How well do first-principles methods describe EuAuSn (Imm2)?

Volume: calculated: r²SCAN 25.28 Å³/atom | expt.: 25.10 Å³/atom (diffraction)